Computed values

We ran r2SCAN on tetragonal ordered Zr0.75Ti0.25Rh (P4/mmm) and found that its lattice constant a is 3.141 Å, its lattice constant c is 13.68 Å, its density is 9.020 g/cm³, its mean distance to the nearest neighbour is 2.770 Å and its shortest distance between two atoms is 2.666 Å.
When hexagonal In3 La3 Ni1 Pt2 (P-62m) is calculated with LDA, the density of states within about 0.2 eV of the Fermi level is 0.798 states/eV per atom.
We ran PBEsol on hexagonal Ga3 Ge2 Y3 Zn1(10-10) surface (P-62m) (18.3-Å-thick slab) and found that its density of states within about 0.2 eV of the Fermi level is 0.375 states/eV per atom.
When a neutral Cu interstitial in In3GaP4 (I-42m) (32-atom cell, from the pure elements) is calculated with HSE06 (remark: doubtful: it includes the strain energy of another functional's geometry), the formation energy is 1.97 eV.
We ran PET-OMat-S (machine-learned potential) on tetragonal Cu2 Ni1 Rh1 (I-4m2) and found that its shear modulus (Hill average) is 62.83 GPa, its Young's modulus (Hill average) is 168.7 GPa, its elastic constant C11 is 223.0 GPa, its elastic constant C12 is 154.9 GPa, its elastic constant C13 is 156.7 GPa and its elastic constant C33 is 224.4 GPa.
When the neutral Rh(Mg) defect (next to 3 Ag, 4 Au, 6 Mg and 1 Rh) in rhombohedral Ag1 Au2 Mg4 Rh1 (R-3m) (32 atoms per supercell, pure elements as reference) is calculated with BEEF-vdW (remark: doubtful: it includes the strain energy of another functional's geometry), the formation energy is 1.07 eV.
When AgGaS2 (P3m1) is calculated with PBEsol, the elastic constant C44 is 17.31 GPa, the Poisson's ratio (Hill average) is 0.359, the longitudinal speed of sound in a polycrystal is 4.779 km/s, the transverse speed of sound in a polycrystal is 2.239 km/s and the elastic Debye temperature is 283.8 K. Experiment gives AgGaS2 (I-42d) a Poisson's ratio of 0.37 and a Debye temperature of 255 K (T -> 0 K).
We ran LDA on rhombohedral ordered In0.25Al0.75P0.75Sb0.25(11-20) surface (R3m) (8.1-Å-thick slab) and found that its ionization energy is 5.37 eV.
We ran HSE06 on orthorhombic La1 N2 O1 Ta1(010) surface (Pbcm) (5.6-Å-thick slab) and found that its theoretical band gap is 3.20 eV. In experiments on bulk La1 N2 O1 Ta1 (monoclinic perovskite, C2/m), the band gap is 1.95 eV (powder, UV-vis diffuse reflectance).
We ran DD-RSH-CAM on the In(Mo) defect (site 1 of 2) in β′-molybdic oxide (1 of 8 replaced) (remark: doubtful) and found that its theoretical widest gap near the Fermi level is 1.673 eV and its net spin moment of the cell is 3 μB. Experimentally, undoped MoO3 (α, orthorhombic, Pnma) has an optical gap of 3.1 eV (powder, 298 K, approximate, UV-Vis diffuse reflectance).
We ran PBEsol on orthorhombic Ag2 In1 (Cmcm) and found that its volume is 18.3 Å³ per atom.
We ran HSEsol on orthorhombic dicalcium cuprate(100) surface (Immm) (6.5-Å-thick slab) and found that its density of states within about 0.2 eV of the Fermi level is 0.218 states/eV per atom.